Simulation summary

| compound | symmetry | case | functional | remark | result | experimental value |
|---|---|---|---|---|---|---|
| Cu₆AsPS₈ | Pm | - | DFT (PBE) | - | crystal density 4.215 g/cm^3; average nearest-neighbor distance 2.231 Å; lattice parameter along the a axis 6.151 Å; unit-cell parameter b 7.405 Å; lattice parameter c 6.432 Å; lattice parameter β (conventional cell) 90.01 ° | - |
| Hf3CN2 | P2/m | O substituting for N (site 1 of 3), 25% O | LAK | - | DOS within ~0.4 eV of E_F 0.263 states/eV per atom | - |
| calcium magnesium antimonide (CaMg₂Sb₂) | - | (0001)-oriented film, roughly 8 Å in thickness, outermost Mg sites occupied by Pb | r2SCAN meta-GGA | - | E_vac − E_VBM 3.22 eV | - |
| Mg₂H₂O₃ | P3̄m1 | - | rev-vdW-DF2 | - | atomic volume 8.6 A^3/atom | - |
| titanium(IV) oxide (TiO₂) | Pnma | (001) surface, film thickness 13.6 Å | DFT (PBE) | - | calculated minimum vertical band gap 2.651 eV | bulk TiO2 (anatase, I41/amd): smallest direct gap 3.98 eV (experiment quoted from earlier work) |
| ordered Cd₀.₅Hg₀.₅Se | Pmn2₁ | bismuth dopant on a selenium site (next to 1 Cd and 3 Hg), doped with 6.25% bismuth | r2SCAN meta-GGA | - | lattice parameter along the a axis 4.355 Å; unit-cell parameter b 8.732 Å; lattice parameter c 6.255 Å; average of the 4 shortest interatomic distances from the doping site 2.811 Å; relative change in volume per atom 1.516 % | - |
| GaB₂As₃ | Cmc2₁ | - | DFT (PBEsol) | - | Ga–neighbour distance averaged over the 4 closest atoms 2.432 Å | - |
| TiSi2-type titanium digermanide | - | (100) surface, film thickness 5.0 Å | DFT (PBEsol) | - | DOS within ~0.2 eV of E_F 0.706 states/eV per atom | - |
| 3R-MoS2 | R3m | sheet, 1 layer | rVV10 | - | E_vac − E_VBM 6.08 eV | MoS2 (2H monolayer, P63/mmc): ionisation energy 6.02 eV (monolayer, UPS) |
| In₄P₂AsSb | Pmm2 | neutral phosphorus-on-indium antisite defect (next to 1 As, 2 P and 1 Sb), 32 atoms/cell | DFT-LDA | - | calculated energy separation between the highest filled and lowest empty states 0.121 eV | - |
| Hg₈S₃Se₃Te₂ | P3m1 | neutral selenium-on-sulfur antisite defect (site 1 of 3), 48-atom host supercell, chemical potentials taken from the elemental phases | r²SCAN+D3(BJ) | doubtful: it includes the strain energy of another functional's geometry | defect formation energy 0.08 eV | - |
| La2CoRuO6 | P21/c | (010) surface, 8.6 Å film | PW91 | - | net magnetic moment μ 0.50 μ_B/atom | - |
| magnesium scandium gallium oxide (MgScGaO₄) | Imma | - | r2SCAN meta-GGA | - | lattice parameter along the a axis 5.995 Å; unit-cell parameter b 6.132 Å; lattice parameter c 8.534 Å | - |
| magnesium iron boride (MgFeB₄) | P6/mmm | - | DFT (PBE) | doubtful; without LO-TO splitting | highest-frequency Γ mode without LO–TO splitting 649 cm-1 | - |
| Ge₂BiSbTe₅ | Cm | - | DFT-LDA | doubtful: the gap is so narrow that the bands may be crossed or inverted | calculated minimum vertical band gap 0.208 eV | - |
| Cs₃RbBr₂I₂ | R3̄m | (101̄0) surface, film thickness 7.4 Å | DFT (PBEsol) | - | calculated minimum vertical band gap 2.957 eV | - |
| theta-aluminum(III) oxide | - | - | HSE06@PBE | - | calculated energy band gap 6.49 eV | band gap 7.4 eV (θ) |
| wurtzite AlN | P63mc | Pb substituting for Al, under +1% of biaxial strain in the (0001) plane, 6.25% Pb | DFT (PBEsol) | - | net magnetic moment of the simulation cell (spin only) 0.969 Bohr magnetons; maximum local spin moment 0.165 Bohr magnetons | - |
| ordered PtGe₀.₅Si₀.₅ | Pmc2₁ | (010) surface, film thickness 18.3 Å | r²SCAN+SOC | - | work function Φ 4.71 eV | - |
| θ-tantalum(III) nitride | - | (112̄0) surface, film thickness 8.9 Å | WC | - | work function Φ 4.21 eV | TaN (phase not stated): work function 4.3 eV (film, approximate, gate metal) |
| SnPt₃SSe₇ | Pm | - | PBE+D3(BJ) | - | lattice parameter along the a axis 6.521 Å; unit-cell parameter b 3.769 Å; lattice parameter c 10.21 Å | - |
| chalcopyrite magnesium silicon nitride | I4̄2d | (110) surface, film thickness 8.1 Å | GLLB-SC | - | calculated minimum vertical band gap 5.400 eV | MgSiN2 (Pna21): smallest direct gap 6.35 eV (film, optical transmittance) |
| PdNiGeSi | Pmn21 | (100) surface, 10.0 Å film | r2SCAN meta-GGA | - | surface energy per unit area 1.39 J/m² | - |
| Sn₂GeTe₅Se | - | freestanding sheet | PET-MAD-S 1.6 (machine-learned potential) | - | alloy formation energy referenced to the corresponding Sn₂GeSe₆ and Sn₂GeTe₆ sheets 17.80 meV atom⁻¹ | - |